DFT results

orthorhombic Cl1 O2 Rb1 in #63, fixed CsO₂Cl cell by HSE -> calculated smallest direct gap 4.401 eV
tetragonal Ba1 Hf1 N2 in #129 by TPSS -> calculated smallest direct gap 1.305 eV; vs experimental value: smallest direct gap 2.18 eV (298 K, diffuse reflectance)